DFT results

Cu3Pt [C2/m, monoclinic]; PET-MAD-S 1.6 (machine-learned potential); V/N 12.6 Å³/atom
Cd6SeSTe4 [Cm, monoclinic]; LDA; V/N 30.8 Å³/atom
SnPbS2 [R-3m, rhombohedral]; PET-MAD-S 1.6 (machine-learned potential); V/N 25.8 Å³/atom
graphite (C) [P63/mmc]; rev-vdW-DF2; V/N 8.7 Å³/atom [experiment: volume = 8.82 Å³/atom (diffraction)]
TiHfS4 [Pc, monoclinic]; PET-OMAD-S (machine-learned potential); V/N 18.5 Å³/atom
Cd4SSe3 [Cm]; Stillinger-Weber (force field); V/N 26.9 Å³/atom
AsSbSTe2 [R3m, rhombohedral]; PET-MAD-S 1.6+D3(BJ) (machine-learned potential); V/N 27.8 Å³/atom
ThCr2Si2-type Rh2BaAs2 [I4/mmm, tetragonal]; r²SCAN; V/N 21.4 Å³/atom
Ga4InP2Sb3 [Imm2, orthorhombic]; LDA; V/N 25.6 Å³/atom
B2 CoAl [Pm-3m, cubic]; MEAM (force field); V/N 11.7 Å³/atom
CaHF [F-43m, cubic]; PET-MAD-S 1.6 (machine-learned potential); V/N 13.3 Å³/atom
ZrHfSe2Te2 [Pm, monoclinic]; PBE+D3(BJ); V/N 26.5 Å³/atom
ScBS3 [I-4m2, tetragonal]; MACE-MPA-0 (machine-learned potential); V/N 17.6 Å³/atom
Sb2Te3 [Pnma, orthorhombic]; PET-OMAD-S+D3(BJ) (machine-learned potential); V/N 29.3 Å³/atom [experiment: Sb2Te3 (R-3m): volume = 31.24 Å³/atom (diffraction)]
AlCu3 [Pmmn, orthorhombic]; EAM (force field) (remark: doubtful: it relaxed to a cell whose proportions differ from the given one's by over 8%); V/N 13.2 Å³/atom
TiSiO4 [Cmmm, orthorhombic]; LDA; V/N 8.9 Å³/atom
Ruddlesden-Popper CdRb2Cl4; PBE; V/N 33.6 Å³/atom
Cd2STe [P3m1, trigonal]; PBEsol; V/N 29.3 Å³/atom
TiSe [P63/mmc]; PBEsol; V/N 16.5 Å³/atom [experiment: volume = 17.06 Å³/atom (diffraction)]
Sn2CGe [R3m]; PET-MAD-S 1.6 (machine-learned potential); V/N 21.9 Å³/atom
Sn3SiGe4 [P-43m, cubic]; GFN1-xTB (tight binding); V/N 26.7 Å³/atom
ZrTiO4 [I-4m2, tetragonal]; PBEsol; V/N 12.8 Å³/atom
costibite CoSbS [Pmn21]; PBEsol; V/N 16.4 Å³/atom [experiment: volume = 17.15 Å³/atom (diffraction)]
In4NPAs2 [R3m, rhombohedral]; PBEsol; V/N 24.1 Å³/atom
TaB [Fm-3m, cubic]; PET-OMAD-S (machine-learned potential); V/N 11.9 Å³/atom [experiment: TaB (Cmcm): volume = 11.21 Å³/atom (diffraction)]
Zn2TeSe [P-4m2, tetragonal]; Stillinger-Weber (force field); V/N 25.6 Å³/atom
YMg2 Laves phase; PBEsol; V/N 25.3 Å³/atom [experiment: volume = 25.65 Å³/atom (diffraction)]
ZnMg2As2P4 [P-42m, tetragonal]; PET-MAD-S 1.6 (machine-learned potential); V/N 21.3 Å³/atom
Al2In2SbPAs2 [Pm, monoclinic]; r²SCAN; V/N 26.3 Å³/atom
AlNi2Sb [Pmn2_1, orthorhombic]; PBE; V/N 14.9 Å³/atom
Al3InO6 [Cm, monoclinic]; PBE; V/N 10.9 Å³/atom
beta-TaNO [P2_1/c, monoclinic]; PET-OMat-S (machine-learned potential); V/N 10.9 Å³/atom [experiment: volume = 10.66 Å³/atom (diffraction)]